With DFT (LDA), we obtain for β-SiC (ε_biax = +1% in the (111) plane, all other strains zero) a calculated minimum vertical band gap of 4.452 eV. In the lab, unstrained SiC (cubic, F-43m) shows a smallest direct gap of 6.0 eV (300 K).
Calculations on Ti3Fe6Sn2C (P-3m1) with DFT-PBEsol yield a ΔEf of -0.02 eV/atom.
With DFT-HSE06, we obtain for SiGe (Pmna) ((001) biaxial strain, ε = -3%) a calculated minimum vertical band gap of 1.278 eV.
Calculations on Heusler TiFe2Sn ((001) biaxial strain, ε = -0.5%) with LAK yield a cell volume per atom of 13.9 Å³ per atom. Measurements on unstrained TiFe2Sn (Fm-3m) find a volume of 13.96 Å³/atom (diffraction).
Calculations on a sheet of NiSnO2Cl2 (+0.75% uniaxial strain along the shortest lattice vector) with HSEsol yield a calculated bandgap of 1.73 eV.
With DFT-PBEsol, we obtain for ScInN2 (P4/mmm) (-0.5% uniaxial strain along [110]) a strain energy of 0.282 meV per atom and a uniaxial stress (tension positive) of -1.387 GPa.
With DFT-r2SCAN, we obtain for CaZn3O4 (Amm2) (+2% biaxial strain in the (010) plane, other dimensions held) a hole effective mass (harmonic mean over directions) of 0.808 mₑ and a direction-averaged in-plane stress σip (positive for tension) of 5.292 GPa.
Calculations on ZnCd2Hg3S3Te3 (Cm) ((001) biaxial strain, ε = +0.5%) with Stillinger-Weber (force field) yield a cell volume per atom of 28.5 Å³ per atom.
Calculations on Pb2SnTiO6 (P4/mmm) with DFT-PBEsol yield a cell volume per atom of 12.8 Å³ per atom.
Calculations on Cd5SSe4 (R3m) with Stillinger-Weber (force field) yield a cell volume per atom of 27.1 Å³ per atom.
Calculations on L11 NiCu ((0001) biaxial strain, ε = +1%) with WC yield an average Fermi velocity of 3.410 10⁵ m/s and a largest atomic spin magnetic moment of 0.000 μ_B.
Calculations on ZnSiCS (P3m1) with DFT-PBEsol yield a ΔEf of -0.19 eV/atom.
With DFT-r2SCAN, we obtain for Pb2Pd3Ge (R-3m) a cell volume per atom of 19.1 Å³ per atom.
Calculations on alpha-cristobalite SiO2 (P41212) with DFT-r2SCAN yield a relative energy E_rel (reference: P3221 structure) of 6.28 meV per atom.
Calculations on In2BAl2As5 (R3m) with DFT (LDA) (remark: doubtful: it includes the strain energy of another functional's geometry) yield a ΔEf of -0.09 eV/atom.
Calculations on NbWMoSi6 (Fmm2) (-2.4% biaxial strain in the (001) plane) with DFT-r2SCAN yield a mean density of states in a window of roughly ±0.2 eV centred on EF of 0.256 states/eV per atom and a direction-averaged in-plane stress σip (positive for tension) of -15.46 GPa.
With rVV10, we obtain for PbSnO2 (Cmc21) a hole effective mass (harmonic mean over directions) of 1.583 mₑ.
Calculations on a sheet of WMoS4 (+0.8% uniaxial strain along the shortest lattice vector) with HSE06@PBE yield an ionization potential (IP) of 6.01 eV.
Calculations on Sr2HfTiO6 (P4/mcc) with MACE-MPA-0 (machine-learned potential) yield a lowest zone-centre optic mode frequency (negative when imaginary) of -250.6 cm^-1.
Calculations on a sheet of GeSb2Te4 (uniaxial ΔL/L0 = -0.5% along the in-plane direction orthogonal to a shortest lattice vector) with LDA (VWN) yield a calculated bandgap of 0.27 eV.
Calculations on PtCu4 (Immm) (ε_biax = +2.4% in the (001) plane, all other strains zero) with DFT-PBEsol yield a calculated bandgap of 0.00 eV.
Calculations on YSc2N3 (I4/mmm) with PET-MAD-S 1.6 (machine-learned potential) (remark: without LO-TO splitting) yield a highest Γ-point phonon frequency of 585 cm^-1.
With DFT-PBE, we obtain for HfMoN2 (P-6m2) a cell volume per atom of 11.0 Å³ per atom.
Calculations on KNa2AsO4 (I-42m) with DFT-PBEsol yield a cell volume per atom of 15.0 Å³ per atom.